Formula; Symmetry; Case; Functional; Mean atomic volume [Å³ per atom]; measured
SrMg6As2; P4/mmm, #123; 3 GPa; PET-MAD-S 1.6 (machine-learned potential); 21.9; -
MoTiCSi; R3m, #160; 3 GPa; r2SCAN; 12.8; -
Cs2Lu2Bi2S; I4/mmm, #139; -; r2SCAN; 38.0; -
germanium monosulfide; P4/nmm, #129; -; r2SCAN+rVV10; 20.6; GeS (Pnma): volume = 20.48 Å³/atom (diffraction)
W2AlInO8; Cm, #8; -; r2SCAN; 10.9; -
Nb6Cr5Ni; Immm, #71; -3.6% uniaxial strain parallel to [001]; r2SCAN; 14.5; -
NbNiSi3; Cmmm; -1.6% uniaxial strain along [001]; HISS; 13.8; -
thortveitite-type manganese pyrovanadate; -; (001)-plane biaxial strain: -2.4%; GAM; 13.2; unstrained Mn2V2O7 (C2/m): volume = 12.85 Å³/atom (diffraction)